Q: What does r2SCAN give for monoclinic Lu4N16Na2OSi9 in Cm, no. 8?
A: The atomic volume is 11.8 Å³/atom.

Q: What does r2SCAN+rVV10 give for Al2GeTe in I-42d?
A: The atomic volume is 26.5 Å³/atom.

Task: estimate the r2SCAN+rVV10 result for orthorhombic SeSn in Imm2, no. 44.
Answer: atomic volume 27.0 Å³/atom
Experimentally, SeSn (Fm-3m) has a volume of 27.27 Å³/atom (diffraction).

Task: estimate the r2SCAN result for orthorhombic C3ScTa2 in Immm, no. 71.
Answer: atomic volume 11.4 Å³/atom